Bi2S2ICl (Pmm2, no. 25)
functional: HSE06+D3
theoretical bandgap energy: 1.79 eV

LaTcSi (lanthanum technetium silicide) (P4/nmm, no. 129)
functional: GGA-PBEsol
heat of formation: -0.59 eV per atom

BaTl2Se (barium thallium selenide) (P4/mmm, no. 123)
functional: r2SCAN+rVV10, for the best-conducting or the mean polarisation
lowest plasmon excitation energy (polarization-averaged or polarized along the best-conducting direction): 10.88 eV

BaFe2N2 (barium iron nitride) (Ibam, no. 72)
functional: GGA-PBEsol
average volume per atom: 16.1 Å³/atom

intermetallic RaAu (Fm-3m, no. 225)
functional: PBEsol with the coupling to phonons
electronic specific heat coefficient γ: 3.16 mJ/(mol K²)

NaSnP (sodium tin phosphide) (P63mc, no. 186)
functional: optB86b-vdW
heat of formation: -0.34 eV per atom

BaThP2 (barium thorium phosphide) (R-3m, no. 166)
functional: HSE
theoretical bandgap energy: 0.78 eV

Gd2MgFeO6 (gadolinium magnesium iron oxide) (R-3, no. 148)
functional: r2SCAN+U
total magnetic moment per atom: 1.60 Bohr magnetons per atom

kyawthuite (BiSbO4)
functional: r²SCAN
me*: 0.80 m0

AlB2P3O12 (C2)
functional: HSE
theoretical minimum direct band gap: 8.66 eV

Zn2GaTaN4 (zinc gallium tantalum nitride) (I-4, no. 82)
functional: r²SCAN
ρ_calc: 7.43 g/cm3
E_hull (compound itself excluded from the hull): 9 meV per atom
cohesive energy per atom: 4.78 eV per atom

cubic MgO2
functional: r2SCAN+rVV10
theoretical bandgap energy: 4.68 eV
experimental value: MgO2 (Pa-3): optical gap = 4.41 eV (nanostructure, UV-Vis absorption)

rock-salt ZnO (Fm-3m)
functional: HSE
theoretical minimum direct band gap: 3.92 eV
ρ_calc: 6.92 g/cm3
E_hull (compound itself excluded from the hull): 132 meV per atom
experimental value: density = 6.91 g/cm³ (rock salt); ZnO (P63mc): band gap = 3.37 eV (powder, 10 K, photoluminescence)

NaPd2H (sodium palladium hydride) (Fd-3m, no. 227)
functional: GGA-PBEsol
total magnetic moment per atom: 0.00 Bohr magnetons per atom

OsO2F (Imma, no. 74)
functional: r2SCAN+rVV10
heat of formation: -1.28 eV per atom

ZrNbAs (zirconium niobium arsenide) (I4/mmm, no. 139)
functional: isotropic Eliashberg theory in PBEsol
superconducting transition temperature from isotropic Eliashberg theory: 2.1 K

Nd14Ti15O39S12 (Pmm2, no. 25)
functional: r²SCAN
average volume per atom: 15.3 Å³/atom

SrSbSeIF (P4/nmm, no. 129)
functional: r2SCAN+rVV10
total magnetic moment per atom: 0.00 Bohr magnetons per atom

Rb4BaBi2 (R3m), element: Ba
functional: PBEsol, harmonic
lowest optical phonon frequency at Γ (PBEsol, negative if imaginary): 32 cm^-1
highest zone-centre vibrational frequency in PBEsol neglecting LO–TO splitting: 94 cm^-1
minimum phonon wavenumber over wave vectors that double the unit cell (DFT-PBEsol, negative when imaginary): 11 cm^-1
most negative imaginary-mode wavenumber calculated with the PBEsol functional (0 if none): 0 cm^-1
maximum phonon frequency (PBEsol): 98 cm^-1
⟨ωph⟩ from PBEsol: 57 cm^-1

Cs6LiO2 (cesium lithium oxide) (Cmmm, no. 65)
functional: r²SCAN
total magnetic moment per atom: 0.04 Bohr magnetons per atom

NaAuSe (sodium gold selenide) (Pmma, no. 51)
functional: HSE
theoretical bandgap energy: 2.08 eV

CdPoF6 (R-3, no. 148)
functional: r²SCAN
average volume per atom: 16.9 Å³/atom

YNiSi3 (yttrium nickel silicide) (Cmmm, no. 65)
functional: r2SCAN+rVV10, from the optical spectrum
free-carrier plasma frequency ωp: 4.21 eV

Bi(CO3)F (Fdd2)
functional: HSE
theoretical bandgap energy: 6.00 eV